Calculated properties

| Compound | Symmetry | Case | measured | Functional | Remark | Result |
|---|---|---|---|---|---|---|
| Sn2S3Te | No. 156 | neutral point defect Sn_{S} (site 2 of 3), 24-atom supercell | - | PBE+D3(BJ) | - | density of states N(E) averaged over approximately E_F ± 0.4 eV 0.405 states/eV per atom |
| NbMoS2Se2 | No. 187 | - | - | GFN1-xTB (tight binding) | - | density of states N(E) averaged over approximately E_F ± 0.4 eV 0.535 states/eV per atom |
| α-Sc(10-10) slab | - | slab thickness = 11.5 Å | - | PBEsol | - | density of states N(E) averaged over approximately E_F ± 0.2 eV 2.004 states/eV per atom |
| zircon-type LuPO4 | - | point defect Sr_{Lu}, site fraction 1/6 | - | PBEsol | - | ΔE_sub 4.59 eV |
| Bi3Na | No. 221 | - | - | WC | - | density of states N(E) averaged over approximately E_F ± 0.4 eV 0.540 states/eV per atom |
| 2H-SnS2 | - | 2D slab, 2-layer stack | SnS2 (P-3m1): electron affinity 4.24 eV | PBE+D3(BJ) | - | E_vac − E_CBM 5.20 eV |
| orthorhombic PtSi(0 1 0) slab | No. 62 | slab thickness = 3.6 Å | - | optB88-vdW | doubtful | DOS at E_F 0.613 states/eV per atom |
| TiHfN2(11-20) slab | No. 187 | slab thickness = 6.1 Å | - | PET-OMAD-S (machine-learned potential) | - | surface energy σ 2.58 J m-2 |
| SnGeSi14 | No. 8 | - | - | GFN1-xTB (tight binding) | - | bulk elastic modulus 81 GPa |
| Mo2S2SeTe | P3m1 | neutral Mo-on-Se antisite, 24-atom cell, from the pure elements | - | PET-OMat-S (machine-learned potential) | doubtful: it includes the strain energy of another functional's geometry | E_f 4.61 eV |
| Cd2SiO4 | Pbam | - | - | PBEsol | - | V/N 10.8 Å³ per atom |
| BiGaFeMn(1 0 0) slab | No. 31 | slab thickness = 6.2 Å | - | MACE-MPA-0 (machine-learned potential) | - | surface energy σ 0.95 J m-2 |
| AlInCdO4 | No. 160 | - | - | MACE-MPA-0 (machine-learned potential) | - | V/N 12.7 Å³ per atom |
| Ru2GeSi(0 0 1) slab | No. 4 | slab thickness = 9.5 Å | - | HSE03 | doubtful: the step to a band edge, which was taken from another method's bands, may not hold here | E_vac − E_CBM 4.59 eV |
| 3R-MoS2 | No. 160 | 2D slab, 2-layer stack | MoS2 (2H monolayer, P63/mmc): ionisation energy 6.02 eV (monolayer, UPS) | LAK | doubtful | valence band maximum below the vacuum level 5.68 eV |
| GaInNSb | No. 160 | - | - | PBEsol | - | cell parameter a 3.877 Å; unit-cell edge length c 19.73 Å; calculated density 6.213 g/cm3; avg. NN distance r_NN 2.181 Å; shortest interatomic distance 1.930 Å |
| GaIn5P6 | No. 115 | - | - | LDA | - | calculated largest spacing between adjacent energy levels near the Fermi level 0.594 eV; calculated highest occupied to lowest unoccupied eigenvalue gap 0.594 eV |
| H2CdO2 | No. 164 | 2D slab, 4-layer stack | - | r²SCAN | - | E_vac − E_CBM 2.09 eV |
| rock-salt TiN | Fm-3m | (001) surface, 10.4 Å film | TiN (Fm-3m): work function 3.75 eV | LDA | - | WF 3.19 eV |
| WN2(11-20) slab | No. 194 | slab thickness = 8.8 Å | - | SevenNet-0 (machine-learned potential) | - | surface energy σ 1.52 J m-2 |
| Pd3AuSn2 | P-3m1 | neutral Pd vacancy (14-fold site), 36-atom cell, from the pure elements | - | PET-OMat-S (machine-learned potential) | - | E_f 0.72 eV |
| PtHfS4 | No. 10 | 2D slab, 3-layer stack | - | MACE-MPA-0+D3(BJ) (machine-learned potential) | doubtful: the cells may differ in a second way, such as a distortion that only some of them made, so their differences needn't come from the stated change | cleavage energy 0.56 J m-2 |
| TaSnS4 | P2/m | - | - | r²SCAN | - | density of states N(E) averaged over approximately E_F ± 0.4 eV 0.306 states/eV per atom |
| Si5Ge3 | No. 215 | - | - | r²SCAN+rVV10 | - | Vickers hardness H_V from an empirical formula 9.634 GPa; polycrystalline longitudinal sound velocity 7.040 km/s; transverse sound velocity v_t of the polycrystalline aggregate 4.240 km/s; Debye temperature from elastic constants 506.3 K |